First-principles data

Nb3MoO6 in R3 / DFT-PBEsol / cell volume per atom 11 A^3/atom
BiVC2, sheet / HSEsol (remark: doubtful) / electron affinity 5.3 eV
HfTa2C3 in P-3m1, #164 / DFT-r2SCAN / average DOS within approximately ±0.4 eV of the Fermi level 0.266 states/eV per atom
Al2NP (11-20) in P3m1, #156, d_slab = 3.5 Å / DFT-PBEsol / electron affinity 3.2 eV
BaHgO2 (11-20) in R-3m, #166, d_slab = 6.3 Å / HSE06@PBE / calculated minimum vertical band gap 3.659 eV
SnZnSe2 in R3m, #160, atomically thin sheet, thickness of 4 layers / DFT (LDA) (remark: doubtful) / electron affinity 6.3 eV
Ta2NbC2Si in I4mm, (110) surface, 6.6 Å film / DFT-PBE / work function Φ 4.4 eV
PdSeS in Pca21, (010) surface, 17.6 Å film / DFT-HSE06 / calculated minimum vertical band gap 0.779 eV; vs experiment: bulk PdSeS (alloy, Pbca): band gap 0.65 eV
Ta2S5 in Pmmn, (010) surface, 22.5 Å film / WC / work function Φ 5.2 eV
SnHf2TiO8 in P3m1, #156 / MS2 (remark: doubtful: it includes the strain energy of another functional's geometry) / ΔE_mix vs. P3m1 SnHf3O8 and P3m1 SnTi3O8 -1.814 meV atom⁻¹
InAlO3 (11-20) in R3c, #161, d_slab = 10.4 Å / DFT-r2SCAN / electron affinity 4.4 eV
YSc3InN5 in Imm2, #44 / DFT-PBEsol / E_f -1.6 eV/atom
ordered Cd0.5Zn0.5Se (11-20) in P3m1, #156, d_slab = 8.3 Å / HSE06@PBE / ionization potential (IP) 6.4 eV
ordered In0.125Ga0.875Se0.875S0.125 in P3m1, #156, neutral V_Se center (site 1 of 7), 48-atom supercell, referenced to the pure elements / PBEsol+D3(BJ) (remark: doubtful: it includes the strain energy of another functional's geometry) / formation enthalpy 3.1 eV
rhombohedral Bi (11-20), d_slab = 6.9 Å / DFT-PBE / electron affinity 4.3 eV
HfMoWTiO8 in Pm / DFT-PBEsol / cell volume per atom 11 A^3/atom
WMoSe4, sheet / DFT-PBE / electron affinity 3.7 eV
ordered In0.5Ga0.5Te in R-3m, #166, Sn_Ga center, 1 of 7 replaced / DFT-PBE / average DOS within approximately ±0.4 eV of the Fermi level 0.445 states/eV per atom
TaTiO4 (010) in Cmmm, #65, d_slab = 3.4 Å / DFT-PBE / electron affinity 5.3 eV
Mn3SnN in R-3m, #166, P_N center, 1 of 6 replaced / DFT-PBE / lattice constant a 5.590 angstrom / c-axis lattice parameter 7.320 angstrom / ⟨d⟩ from the doped site to its 6 NNs 2.244 angstrom / change in average atomic volume 4.830 %
SrMgSe2 in R-3m, neutral Mg interstitial, under -1.5% of biaxial strain in the (0001) plane ({111} on the underlying cubic axes), 28-atom cell, from the pure elements / DFT-PBEsol (remark: doubtful) / formation enthalpy 3.2 eV
Janus PtSSe, atomically thin sheet, thickness of 2 layers / PBE+D3(BJ) / mean nearest-neighbour (NN) spacing 2.448 angstrom / distance between the outermost atomic planes 7.413 angstrom / mean layer spacing 4.860 angstrom
Pb4SnS5 (010) in Immm, #71, d_slab = 5.8 Å / DFT (LDA) / ionization potential (IP) 4.4 eV
YGaO3 in R32, #155, neutral Ga_Y center, calculated in a cell of 40 atoms / DFT-PBEsol / avg. 1NN radial relaxation around the defect (+ outward, − inward) -0.180 angstrom / maximum host-atom displacement 0.352 angstrom